Calculated properties

PBEsol gives tetragonal W$_4$Rh$_5$Zn (P4/mmm) a D(E) averaged from about 0.2 eV below to about 0.2 eV above E$_F$ of 0.467 states/eV per atom.

HSE06 predicts that yttrium incorporated on the strontium sublattice in monoclinic SrAl$_4$O$_7$ (C2/c) (1 in every 4 substituted) has a calculated largest gap near E$_F$ of 5.311 eV and a calculated HOMO-LUMO energy gap ΔE$_{HL}$ of 0.000 eV. Experiment gives SrAl4O7 (C2/c) an optical gap of 5.11 eV (powder, doped with 15% Dy3+, combustion synthesis, UV absorption).

r2SCAN gives the (110) surface plane of tetragonal HfMoSi$_4$ (P4/mmm) (9.1 Å slab) a vacuum work function of 4.17 eV.

PET-OMAD-S (machine-learned potential) predicts that monoclinic Mg$_{15}$Rh$_3$CuHg$_2$ (C2/m) has a G$_{Hill}$ of 24.31 GPa, an E$_{Hill}$ of 63.59 GPa, a highest phonon frequency at q = 0 for the cell used in the calculation of 321.5 cm^-1, a mixing energy relative to Mg$_5$RhCu and Mg$_5$RhHg in the P4/mmm structure of 0.919 meV per atom, a Hill-averaged Poisson ratio of 0.308 and a speed of sound (longitudinal, polycrystalline) of 4.356 km s⁻¹.

PBE0-1/3 predicts that monoclinic ordered InP$_{0.4}$As$_{0.6}$ (Cm) has a calculated largest gap near E$_F$ of 2.033 eV and a calculated HOMO-LUMO energy gap ΔE$_{HL}$ of 2.033 eV. When InP0.4As0.6 (alloy, F-43m) is measured, the band gap is 0.79 eV (film, 77 K, photoluminescence).

r2SCAN+rVV10 predicts that the (100) surface of YRhPO (P4/nmm) (7.8 Å film) has a D(E) averaged from about 0.2 eV below to about 0.2 eV above E$_F$ of 0.201 states/eV per atom.

PBEsol predicts that the (110) surface plane of orthorhombic CoCuInBi (Pmc2$_1$) (16.1 Å slab) has a vacuum work function of 4.16 eV.

r2SCAN predicts that the (001) surface plane of orthorhombic Cu$_2$In (Cmcm) (8.5 Å slab) has a D(E) averaged from about 0.2 eV below to about 0.2 eV above E$_F$ of 0.372 states/eV per atom.

LDA predicts that platinum incorporated on the gold sublattice in rhombohedral Mg$_4$AuZn$_3$ (R$\bar{3}$m) (1 in every 4 substituted) has a D(E) averaged from about 0.4 eV below to about 0.4 eV above E$_F$ of 0.300 states/eV per atom.

HISS predicts that lead incorporated on the antimony sublattice (6-fold site) in rhombohedral LaSb$_5$O$_{12}$ (R$\bar{3}$m) (1 in every 10 substituted) has a calculated largest gap near E$_F$ of 3.919 eV, a calculated HOMO-LUMO energy gap ΔE$_{HL}$ of 0.000 eV, a total spin magnetic moment of the cell of 1 μ_B and a largest single-site spin moment (m$_{max}$) of 0.099 μ_B.

r2SCAN+rVV10 predicts that triclinic In$_4$HfSn$_2$O$_{12}$ (P1) has a median of the energy distribution of optical transitions of 8.954 eV.

HISS gives cerium incorporated on the calcium sublattice in brownmillerite Ca$_2$Al$_2$O$_5$ (1 in every 8 substituted) a calculated HOMO-LUMO energy gap ΔE$_{HL}$ of 1.317 eV, a total spin magnetic moment of the cell of 2 μ_B and a largest single-site spin moment (m$_{max}$) of 1.002 μ_B.

PBEsol gives triclinic Al$_3$Ga$_3$P$_5$As (P1) a static dielectric constant ε$_0$ of 11.9.

WC predicts that platinum incorporated on the silver sublattice in hexagonal AgAlO$_2$ (P6$_3$/mmc) (1 in every 8 substituted) (remark: doubtful) has a total spin magnetic moment of the cell of 0.244 μ_B and a largest single-site spin moment (m$_{max}$) of 0.092 μ_B.

PET-OMat-S (machine-learned potential) predicts that a neutral vacancy on the platinum sublattice in tetragonal W$_2$IrPt (P4/mmm) (36-atom supercell, referenced to the pure elements) has an E$_f$ of 3.26 eV.

HISS predicts that the (001) surface plane of monoclinic Ag$_4$Cu (C2/c) (9.2 Å slab) has a calculated bandgap of 0.00 eV.

HSE06 predicts that the (001) surface of La2WN4 (Fddd) (9.8 Å film) has a calculated bandgap of 2.14 eV.

PBEsol predicts that hexagonal La$_3$CoGa$_3$Sn$_2$ (P$\bar{6}$2m) has a B$_0$ of 68 GPa.

r2SCAN+rVV10 gives the (010) surface plane of monoclinic GeSi$_5$ (P2$_1$/m) (5.8 Å film with H-terminated surfaces) a calculated bandgap of 1.71 eV.

r2SCAN gives the (110) surface plane of tetragonal IrNi$_4$Zn$_5$ (P4/mmm) (8.3 Å slab) a vacuum work function of 4.77 eV.

r2SCAN gives the (100) surface plane of tetragonal SrAuZnSi$_2$ (I$\bar{4}$m2) (4.3 Å slab) a γ$_{surf}$ of 0.95 J m⁻².

r2SCAN+SOC gives indium incorporated on the zinc sublattice in tetragonal Rh$_3$Zn (I4/mmm) (1 in every 8 substituted) (remark: doubtful: it includes the strain energy of another functional's geometry) a substitution energy E$_{sub}$ of 0.07 eV.

PBEsol gives a neutral phosphorus antisite on the scandium site (15-fold site) in hexagonal Sc$_2$Ni$_{12}$P$_7$ (P$\bar{6}$) (supercell of 42 atoms) a D(E) averaged from about 0.4 eV below to about 0.4 eV above E$_F$ of 0.514 states/eV per atom.

HSE06 predicts that indium incorporated on the tantalum sublattice (7-fold site) in orthorhombic Ta$_3$B$_4$ (Immm) (In doping level: 6.67%) has a D(E) averaged from about 0.4 eV below to about 0.4 eV above E$_F$ of 0.206 states/eV per atom.